Computed values

Q: What does DFT-PBE give for the MoGeSi (100) surface [Pmn21] (10.1 Å thick)?
A: The workfunction is 4.57 eV.

Task: estimate the DFT (r2SCAN) result for the AgCuAl (100) surface [I4mm] (7.9 Å thick).
Answer: workfunction 4.08 eV

Q: What does DFT (r2SCAN) give for the Li2AuGa (110) surface [F-43m] (4.4 Å thick)?
A: The workfunction is 3.12 eV.

Q: What does DFT (LDA) give for an ultrathin sheet of ordered Zr0.5Ti0.5Se2 [P2/m] (layer count 2)?
A: The workfunction is 5.63 eV.

Task: estimate the DFT-PBE result for the Nb2MnSi6 (001) surface [C222] (13.1 Å thick).
Answer: workfunction 3.82 eV

Q: What does DFT-PBEsol give for a (110) film of Nb (about 9 Å thick, with Ti for the outermost Nb)?
A: The workfunction is 4.07 eV.

Task: estimate the DFT (r2SCAN) result for the hcp Co (0001) surface [P63/mmc] (6.0 Å thick).
Answer: workfunction 5.08 eV
Experimentally, it has a work function of 5.1 eV (hcp, (0001) face, 300 K, photoemission).

Task: estimate the DFT-PBE result for the ordered Si1.5Ge0.5C (100) surface [I-4m2] (8.2 Å thick).
Answer: workfunction 4.58 eV

Task: estimate the DFT (LDA) result for the (100) surface of D022 TaAl3 [I4/mmm] (11.5 Å film).
Answer: workfunction 4.55 eV
As measured, TaAl3 (phase not stated) has a work function of 3 eV (1500 K, approximate).

Q: What does DFT-PBE give for the NbRu2Al (110) surface [Fm-3m] (4.4 Å thick)?
A: The workfunction is 4.60 eV.

Q: What does vdW-DF-C09 give for the TaNb3V2C6 (100) surface [C2/m] (9.2 Å thick)?
A: The workfunction is 4.14 eV.

Task: estimate the DFT-PBE result for an ultrathin sheet of PdTa2S3Se3 (remark: doubtful).
Answer: workfunction 5.32 eV

Task: estimate the DFT (r2SCAN) result for an ultrathin sheet of graphite (C) [P63/mmc] (layer count 2).
Answer: workfunction 4.35 eV
When C (graphene, P63/mmc) is measured, the work function is 4.39 eV (monolayer, threshold X-PEEM).

Task: estimate the DFT-PBEsol result for a (0001)-oriented film of Ag (~7 Å thick).
Answer: workfunction 4.50 eV

Task: estimate the DFT (LDA) result for a sheet of TaSe2 [P63/mmc] (1 layer).
Answer: workfunction 5.64 eV
Experimentally, TaSe2 (P63/mmc) has a work function of 5.5 eV (film, 4 layers, in-situ ultraviolet photoemission).

Task: estimate the DFT (LDA) result for the R-MnO2 (100) surface (13.6 Å thick) (remark: not the ground state).
Answer: workfunction 6.82 eV
As measured, MnO2 (β, P42/mnm) has a work function of 5.38 eV (pyrolytic, n-type, high vacuum after heat treatment).

Q: What does DFT-PBEsol give for the (110) surface plane of galena (PbS) [Fm-3m] (6.3 Å thick)?
A: The workfunction is 4.32 eV.
As measured, PbS (Fm-3m) has a work function of 4.8 eV.

Q: What does DFT-PBE give for the ordered Ba0.75Sr0.25 (110) surface [Fm-3m] (6.8 Å thick)?
A: The workfunction is 2.44 eV.

Q: What does DFT-PBEsol give for the In2AlP3 (10-10) surface [P-3m1] (13.2 Å thick)?
A: The workfunction is 4.55 eV.

Task: estimate the DFT-PBEsol result for the NaFeAs (100) surface [P4/nmm] (7.7 Å thick) (remark: doubtful).
Answer: workfunction 3.23 eV
As measured, NaFeAs (P4/nmm) has a work function of 2.45 eV (on the (001) face, by laser photoemission, on a cleaved crystal).

Q: What does DFT-PBE give for a (100)-oriented film of Sr4As2O (≈7-Å-thick layer with the outermost Sr substituted by Pb, indices in the ordered crystal's lattice basis)?
A: The workfunction is 3.31 eV.

Task: estimate the DFT (LDA) result for the InGaAsSb (11-20) surface [R3m] (6.4 Å thick).
Answer: workfunction 4.96 eV

Task: estimate the DFT-PBEsol result for the TiNbO4 (100) surface [Cmmm] (13.2 Å thick).
Answer: workfunction 4.82 eV

Task: estimate the DFT-PBE result for the Ti2HfCN2 (010) surface [Imm2] (6.5 Å thick).
Answer: workfunction 2.99 eV